{"compound": "CuSiO3", "space_group": "Pmma, No. 51", "method": "PBEsol+DMFT", "remark": "not the ground state", "calculated band-gap energy [eV]": 3.92, "experimental value": "CuSiO3 (dehydrated dioptase, R-3): band gap 3.52 eV (powder, 300 K, UV-VIS reflectance)"}
{"compound": "InGaAlBSb4", "space_group": "I-4", "method": "GGA-PBEsol", "bulk modulus [GPa]": 59}